{"compound": "Ca4Mn4P4CN3", "space_group": "I4mm", "method": "SevenNet-l3i5 (machine-learned potential)", "remark": "without LO-TO splitting", "highest zone-center phonon frequency [cm-1]": 1017}
{"compound": "L12 Fe3Ga", "system": "uniaxially strained by -1.5% along [111]", "method": "WC", "density of states within about 0.2 eV of the Fermi level [states/eV per atom]": 0.612, "mean Fermi velocity [10⁵ m/s]": 2.824, "spin polarisation near the Fermi level [%]": 4.76, "largest spin moment on one atom [μB]": 2.203, "observed": "unstrained Fe3Ga (Fm-3m): ordered moment 1.7 μB (for Fe)"}